Calculated properties

1. HfLaN2 (R-3m, no. 166): r2SCAN+rVV10 volume per atom 14.2 Å³ per atom
2. Hg3O2(SO4) (R3m): r2SCAN+rVV10 volume per atom 14.8 Å³ per atom [lab value: Hg3O2(SO4) (P31): volume = 14.37 Å³/atom (diffraction)]